Simulation summary

* Cd₇Al₃ (#12): PET-MAD-S 1.6 (machine-learned potential) lowest optical phonon frequency at Γ (imaginary shown as negative) 40.18 1/cm
* AlB₄NP₄ (#160): HSE06 hybrid DFT V/N 11.8 A^3/atom
* Rb₂TeCl₄Br₂ (#139): DFT (PBEsol) effective mass of electrons 0.48 m₀
* PbHgSe₂ (#38), pressure: 4 GPa: r²SCAN+rVV10 maximum distance from Se to its first-shell neighbors 2.978 Å, relative volume change -7.747 %
* NaTlGeF₆ (#216): PET-MAD-S 1.6 (machine-learned potential) (remark: without LO-TO splitting) maximum zone-center phonon frequency (no LO-TO splitting) 602 1/cm
* MgHg5S2Te4 (P3m1): r2SCAN meta-GGA (remark: without LO-TO splitting) maximum zone-center phonon frequency (no LO-TO splitting) 272 1/cm
* ordered Mo₀.₂₅W₀.₇₅Te₂ (#44), +2% (010) biaxial strain: r²SCAN+rVV10 calculated E_gap 0.68 eV
* TiIrGe (#62): HISS calculated E_gap 0.00 eV; vs experiment: band gap = 0 eV (a metal, no gap)